{"compound": "GaAl5P3As3", "space_group": "P3m1", "system": "(0001) in-plane biaxial strain of -2%", "method": "GGA-PBEsol", "hole mass (harmonic mean over directions) [m_e]": 0.298, "energy relative to the unstrained cell [meV/atom]": 9.604, "mean in-plane stress, positive in tension [GPa]": -3.659}
{"compound": "TiSnSi2O8", "space_group": "Pm", "method": "GGA-PBEsol", "calculated smallest direct gap [eV]": 1.585}
{"compound": "Na2MnSiO4", "space_group": "Pmn21", "method": "PBE+U", "formation energy [eV/atom]": -2.52}
{"compound": "Re-Ni-Bi compound ReNiBi", "space_group": "F-43m", "method": "RPBE", "volume [Å³/atom]": 19.7}
{"compound": "GaAlP2", "space_group": "R3m", "method": "GGA-PBE", "volume [Å³/atom]": 21.2}
{"compound": "ZrReS2Te2", "space_group": "P-6m2", "method": "PBE+D3(BJ)", "volume [Å³/atom]": 21.9}
{"compound": "MnS (manganese(II) sulfide)", "space_group": "P63/mmc", "method": "GGA-PBEsol", "mean Fermi velocity [10⁵ m/s]": 2.718, "largest spin moment on one atom [μB]": 3.028, "expt.": "MnS (α, Fm-3m): ordered moment 5 μB (for Mn, low temperature, neutron diffraction)"}
{"compound": "cadmium mercury selenide CdHgSe2", "space_group": "P-4m2", "method": "Stillinger-Weber (force field)", "volume [Å³/atom]": 27.9}
{"compound": "Co-Pt-Al compound Co3Pt3Al2", "space_group": "Fmmm", "system": "AFM, alternating (001) planes", "method": "WC", "remark": "doubtful: it includes the strain energy of another functional's geometry", "energy relative to the ferromagnetic start [meV per Co atom]": 20.85}
{"compound": "Cs2FI", "space_group": "P4/mbm", "method": "SevenNet-0 (machine-learned potential)", "remark": "without LO-TO splitting", "highest zone-center phonon frequency [cm-1]": 172}
{"compound": "cobalt nickel silicide Co3NiSi8", "space_group": "Pm-3m", "method": "GGA-PBE", "lattice constant a [Å]": 5.382, "density [g/cm³]": 4.901, "mean distance to the nearest neighbour [Å]": 2.327, "shortest distance from Co to its first shell of neighbours [Å]": 2.324, "longest distance from Co to its first shell of neighbours [Å]": 2.324}
{"compound": "diamond-cubic Ge", "space_group": "Fd-3m", "method": "GGA-PBE", "shear modulus (Hill average) [GPa]": 44.76, "Young's modulus (Hill average) [GPa]": 107.4, "elastic constant C11 [GPa]": 104.4, "elastic constant C12 [GPa]": 37.24, "elastic constant C44 [GPa]": 54.26, "Poisson's ratio (Hill average)": 0.200, "expt.": "shear modulus 55.3 GPa, Young's modulus 130 GPa, C11 129 GPa (single crystal, 300 K), C12 48 GPa (single crystal, 300 K), C44 67.1 GPa (diamond structure), Poisson's ratio 0.278 (cubic)"}
{"compound": "tantalum vanadium nitride Ta2VN3", "space_group": "P-6", "method": "PET-OMat-S (machine-learned potential)", "shear modulus (Hill average) [GPa]": 148.3, "Young's modulus (Hill average) [GPa]": 378.4, "elastic constant C11 [GPa]": 461.4, "elastic constant C12 [GPa]": 214.1, "elastic constant C13 [GPa]": 149.7, "elastic constant C33 [GPa]": 585.5}
{"compound": "AlSi2O6", "space_group": "C222", "method": "SCAN", "remark": "doubtful: it includes the strain energy of another functional's geometry", "formation energy [eV/atom]": -2.81}
{"compound": "magnesium zinc oxide MgZn5O6", "space_group": "R3", "system": "(0001) in-plane biaxial strain of -1%", "method": "MACE-MPA-0 (machine-learned potential)", "energy relative to the unstrained cell [meV/atom]": 1.670, "mean in-plane stress, positive in tension [GPa]": -2.186}
{"compound": "Zn4SSe3", "space_group": "P1", "system": "Cm order with 42% unlike pairs", "method": "Stillinger-Weber (force field)", "volume [Å³/atom]": 22.1}
{"compound": "Sn4S5Se3", "space_group": "Cm", "system": "-1.5% uniaxial strain along [010]", "method": "PBE+D3(BJ)", "lattice constant a [Å]": 24.52, "lattice constant b [Å]": 3.678, "lattice constant c [Å]": 6.482, "density [g/cm³]": 5.132, "mean distance to the nearest neighbour [Å]": 2.614, "shortest distance from Sn to its first shell of neighbours [Å]": 2.585}
{"compound": "LiInO2 (lithium indium oxide)", "space_group": "P4/mmm", "method": "vdW-DF2", "elastic constant C44 [GPa]": -8.84}
{"compound": "AgTaO3", "space_group": "C2/c", "method": "GGA-PBE", "density [g/cm³]": 6.482, "mean distance to the nearest neighbour [Å]": 1.936, "lattice constant a [Å]": 10.93, "lattice constant b [Å]": 10.93, "lattice constant c [Å]": 6.614, "β of the conventional cell [°]": 119.2, "expt.": "AgTaO3 (perovskite type): density 9.244 g/cm³ (X-ray cell volume)"}
{"compound": "scandium indium nitride Sc3In2N5", "space_group": "I4/mmm", "system": "(001) in-plane biaxial strain of -1%", "method": "GGA-PBEsol", "lattice constant a [Å]": 3.181, "lattice constant c [Å]": 22.97, "density [g/cm³]": 6.209, "mean distance to the nearest neighbour [Å]": 2.230, "shortest distance from Sc to its first shell of neighbours [Å]": 2.197, "longest distance from Sc to its first shell of neighbours [Å]": 2.313}
{"compound": "barium scandium niobium selenide Ba2ScNbSe6", "space_group": "Fm-3m", "method": "MACE-MPA-0 (machine-learned potential)", "remark": "without LO-TO splitting", "highest zone-center phonon frequency [cm-1]": 235}
{"compound": "CdZn3S4", "space_group": "P3m1", "system": "+1.2% uniaxial strain along [1-100]", "method": "r²SCAN", "volume [Å³/atom]": 21.0}
{"compound": "TiSiO4", "space_group": "Cmmm", "system": "-2.25% uniaxial strain along [100]", "method": "MACE-MPA-0+D3(BJ) (machine-learned potential)", "volume [Å³/atom]": 9.0}
{"compound": "hafnium tungsten titanium oxide HfWTi2O8", "space_group": "Pm", "system": "[100] axis strained uniaxially by -3%", "method": "r²SCAN", "longest distance from W to its first shell of neighbours [Å]": 2.039, "mean transverse strain [%]": 1.127}